Computed values

## trigonal BIn2P3 in No. 156
MACE-MPA-0 (machine-learned potential) results
shear modulus (Hill average): 19.38 GPa
Young's modulus (Hill average): 53.27 GPa
elastic constant C11: 86.41 GPa
elastic constant C12: 61.33 GPa
elastic constant C13: 50.33 GPa
elastic constant C33: 151.9 GPa

## cubic PbZrO3 in Pm-3m
rVV10 results
shear modulus (Hill average): 78.82 GPa
Young's modulus (Hill average): 202.8 GPa
elastic constant C11: 300.0 GPa
elastic constant C12: 87.33 GPa
elastic constant C44: 64.41 GPa
experimental value: C11 = 180 GPa (cubic perovskite, single crystal, paraelectric phase, just above Tc, slightly clamped, Brillouin light scattering), C44 = 62.6 GPa (cubic perovskite, single crystal, paraelectric phase, close to the antiferroelectric transition temperature, Brillouin light scattering)

## rhombohedral Al2N5Sc2Y in No. 160
PET-MAD-S 1.6+D3(BJ) (machine-learned potential) results
shear modulus (Hill average): 151.9 GPa
Young's modulus (Hill average): 366.6 GPa
elastic constant C11: 409.3 GPa
elastic constant C12: 130.8 GPa
elastic constant C13: 76.92 GPa
elastic constant C33: 485.6 GPa

## CuGaOS in P3m1
SevenNet-l3i5 (machine-learned potential) results
shear modulus (Hill average): 17.78 GPa
Young's modulus (Hill average): 49.22 GPa
elastic constant C11: 81.50 GPa
elastic constant C12: 57.76 GPa
elastic constant C13: 60.53 GPa
elastic constant C33: 140.9 GPa

## rhombohedral Br3I3Sc2 in No. 146
SevenNet-0+D3(BJ) (machine-learned potential) results
shear modulus (Hill average): 6.43 GPa
Young's modulus (Hill average): 16.21 GPa
elastic constant C11: 30.92 GPa
elastic constant C12: 8.99 GPa
elastic constant C13: 3.34 GPa
elastic constant C33: 15.89 GPa

## PbTiO3 in Pm-3m, at 5 GPa
rVV10 results
shear modulus (Hill average): 101.5 GPa
Young's modulus (Hill average): 260.4 GPa
elastic constant C11: 333.3 GPa
elastic constant C12: 133.3 GPa
elastic constant C44: 102.5 GPa
experimental value: PbTiO3 (P4mm) at ambient pressure: Young's modulus = 81 GPa (298 K); PbTiO3 (cubic paraelectric, Pm-3m) at ambient pressure: C11 = 234 GPa (783 K), C44 = 62 GPa (783 K)

## trigonal Cu5Pt in No. 164
EAM (force field) results
shear modulus (Hill average): 41.33 GPa
Young's modulus (Hill average): 112.7 GPa
elastic constant C11: 210.2 GPa
elastic constant C12: 111.6 GPa
elastic constant C13: 89.98 GPa
elastic constant C33: 236.7 GPa

## tetragonal BaNb3O9Sr2 in No. 123
SevenNet-0 (machine-learned potential) results
shear modulus (Hill average): 69.50 GPa
Young's modulus (Hill average): 183.5 GPa
elastic constant C11: 309.1 GPa
elastic constant C12: 101.7 GPa
elastic constant C13: 100.9 GPa
elastic constant C33: 307.4 GPa

## tetragonal lanthanum(III) oxide in No. 115
DFT (PBEsol) results
shear modulus (Hill average): 38.90 GPa
Young's modulus (Hill average): 103.0 GPa
elastic constant C11: 168.8 GPa
elastic constant C12: 75.86 GPa
elastic constant C13: 56.36 GPa

## pyrite-type SnO2 in Pa-3
PET-OMAD-S (machine-learned potential) results
shear modulus (Hill average): 101.2 GPa
Young's modulus (Hill average): 260.4 GPa
elastic constant C11: 324.7 GPa
elastic constant C12: 141.9 GPa
elastic constant C44: 108.3 GPa
Poisson's ratio (Hill average): 0.286
experimental value: SnO2 (P42/mnm): shear modulus = 101.7 GPa, Young's modulus = 263 GPa (298 K), Poisson's ratio = 0.29 (single crystal, Voigt-Reuss-Hill average of ultrasonic elastic constants)

## orthorhombic AlAs3Ga5P3 in No. 25
GFN1-xTB (tight binding) results
shear modulus (Hill average): 30.12 GPa
Young's modulus (Hill average): 77.24 GPa

## tetragonal HfO6Sr2Ti in No. 123
DFT (PBEsol) results
shear modulus (Hill average): 110.0 GPa
Young's modulus (Hill average): 274.1 GPa
elastic constant C11: 322.6 GPa
elastic constant C12: 129.1 GPa
elastic constant C13: 88.28 GPa